DFT results

| Formula | Space group | System | lab value | Theory | Result |
|---|---|---|---|---|---|
| rhombohedral perovskite potassium niobate | - | - | KNbO3 (orthorhombic perovskite, Amm2): formation enthalpy -1336 kJ/mol (powder, 298 K, oxide melt solution calorimetry with thermochemical cycle) | HSE06 hybrid DFT | ΔHf -2.60 eV per atom |
| SrSnF6 | R-3 | - | - | DFT (PBEsol) | lowest ω_opt(Γ) (< 0 if imaginary) 32.32 cm⁻¹; one-third of the trace of the high-frequency dielectric tensor 1.899; static refractive index n(0) averaged over directions 1.378; birefringence n∥ − n⊥ relative to the optic axis 0.001 |
| cubic lanthanum ferrite | Pm-3m | - | LaFeO3 (Pnma): ordered moment 4.65 μB (for Fe, 43 K, neutron powder diffraction) | TM | electronic density of states near the Fermi level (within about 0.2 eV) 0.526 states/eV per atom; degree of spin polarisation around EF -66.03 %; maximum local spin moment 2.473 Bohr magnetons |
| Hf2InC MAX phase | P63/mmc | - | - | DFT (PBEsol) | ΔHf -0.78 eV per atom |
| O8Sn3Zr | Pmmm | - | - | TM | theoretical lowest direct band-gap energy E_dir 1.866 eV |
| AlCu2InNi2Ti2 | P-4m2 | - | - | PET-OMat-S (machine-learned potential) | average volume per atom 13.9 Å³ per atom |
| AsIn5NP3 | Imm2 | - | - | HSE06 hybrid DFT | theoretical lowest direct band-gap energy E_dir 0.555 eV |
| La3Te2S | P-3m1 | at 2 GPa | - | r2SCAN meta-GGA | room-temperature resistivity 40.5 μΩ·cm |